[PBEsol] Co-Pd-Ni compound CoPdNi (space group P3m1): volume = 12.0 Å³/atom
[GFN1-xTB (tight binding)] ordered PbSe0.75Te0.25 (space group C2/m), +0.75% biaxial strain in the (100) plane: energy relative to the unstrained cell = 0.790 meV/atom, mean in-plane stress, positive in tension = 0.621 GPa
[GW (G₀W₀@PBE)] cubic CsPbBr3 (space group Pm-3m): calculated band gap = 2.19 eV
[r2SCAN] half-Heusler ErNiSb, -2.25% biaxial strain in the (001) plane, other dimensions held (remark: doubtful): density of states within about 0.2 eV of the Fermi level = 1.694 states/eV per atom
[PBEsol] TiTaNbC3 (titanium tantalum niobium carbide) (space group Pm), +3% shear strain between [001] and [100]: density of states within about 0.4 eV of the Fermi level = 0.320 states/eV per atom, energy relative to the unstrained cell = 7.636 meV/atom, shear stress = 7.561 GPa
[GFN1-xTB (tight binding)] zinc-blende SiGe (space group F-43m), +2% uniaxial strain along [111]: hole mass (harmonic mean over directions) = 0.212 m_e, energy relative to the unstrained cell = 3.292 meV/atom, uniaxial stress, positive in tension = 2.318 GPa
[LDA] Cd2HgSe3 (cadmium mercury selenide) (space group P3m1): bulk modulus = 56 GPa
[revPBE] CSi (space group P6_3/mmc): calculated band gap = 0.00 eV; vs measured: CSi (4H polytype, P63mc): band gap = 3.26 eV
[PBEsol] ordered Ga0.25Al0.75As (space group Cm) (remark: without LO-TO splitting): highest zone-center phonon frequency = 359 cm-1
[LDA] GeSeSnTe (space group Pmn2_1) (remark: doubtful: the gap is so narrow that the bands may be inverted): hole mass (harmonic mean over directions) = 0.181 m_e
[WC] Sn-Al compound SnAl2 (space group Immm), at 4 GPa: density of states within about 0.2 eV of the Fermi level = 0.431 states/eV per atom, mean Fermi velocity = 14.44 10⁵ m/s
[r2SCAN] MnSb2Se2Te2, freestanding sheet: mean electron effective mass = 0.12 m_e
[LDA] KLaTe2 (space group R-3m): volume = 36.2 Å³/atom; vs measured: volume = 38.36 Å³/atom (diffraction)
[PBEsol] BrClN2Th2 (space group P2_1/m), +3% biaxial strain in the (001) plane: volume = 20.5 Å³/atom
[HSE06@PBE] GeSi5 (space group Cmc2_1): calculated band gap = 0.97 eV
[HSE06@PBE] Ca2O8P2Sr (space group R-3m): calculated smallest direct gap = 7.495 eV
[PET-OMat-S (machine-learned potential)] GaAlNP (space group P3m1): formation energy = -0.38 eV/atom
[PBEsol] NaLaHf2O6 (space group P4/mmm) (remark: doubtful): hole mass (harmonic mean over directions) = 1.280 m_e
[MS2] Ta2VNbO10 (tantalum vanadium niobium oxide) (space group Amm2), at 10 GPa (remark: doubtful): mean electron effective mass = 1.62 m_e
[r2SCAN] Ti2MoNbRu4 (space group Pmmm), -1.2% biaxial strain in the (100) plane: volume = 14.6 Å³/atom
[BLYP+D3(BJ)] KNaH2 (space group P4/mmm) (remark: without LO-TO splitting): highest zone-center phonon frequency = 915 cm-1
[PBEsol] La-Cu compound LaCu5 (space group P6/mmm), on the lattice of LaCo5: density of states within about 0.2 eV of the Fermi level = 0.648 states/eV per atom
[r2SCAN] ordered AgSn0.5Si0.5 (space group Pmn2_1): volume = 20.0 Å³/atom
[PBEsol] InPS4 (space group I-4), +0.75% biaxial strain in the (100) plane: static dielectric constant = 9.5